First-principles data

MACE-MPA-0 (machine-learned potential) gives Ge2N2O (Cmc21) a volume per atom of 14.2 Å^3/atom. In the lab, it shows a volume of 13.68 Å³/atom (diffraction). DFT-PBE predicts that the hafnium zirconium titanium sulfide Hf2ZrTiS8 (P-42m) (remark: doubtful) has an electron band mass of 0.58 m0. DFT-PBEsol gives Mg2OsH6 (Fm-3m) (+3% biaxial strain in the (111) plane) (remark: without LO-TO splitting) a highest phonon wavenumber at q = 0 (without LO–TO splitting) of 2071 cm^-1. PET-OMat-S (machine-learned potential) gives the sodium scandium bismuth antimonide Na2ScBiSb (P4/nmm) (+2.4% biaxial strain parallel to (001)) a volume per atom of 32.6 Å^3/atom. PET-OMAD-S+D3(BJ) (machine-learned potential) predicts that the zirconium platinum sulfide ZrPtS4 (C2/m) (under uniaxial strain of +0.8% in the [001] direction) has a lowest ω_opt(Γ) (< 0 if imaginary) of -97.41 cm^-1. DFT-PBE predicts that SnS2 (tin disulfide) (Pa-3) has an a of 6.391 Å, a ρ_calc of 4.652 g/cm3 and an average nearest-neighbor distance of 2.614 Å. As measured, SnS2 (hexagonal, P-3m1) has a density of 4.5 g/cm³. DFT-PBE gives Zr6HfGeO16 (C2) an electron band mass of 1.64 m0. DFT (r2SCAN) gives Ru2SnSeS2 (Pc) (remark: doubtful: so small a gap may close between the k-points) a theoretical electronic band gap of 0.09 eV.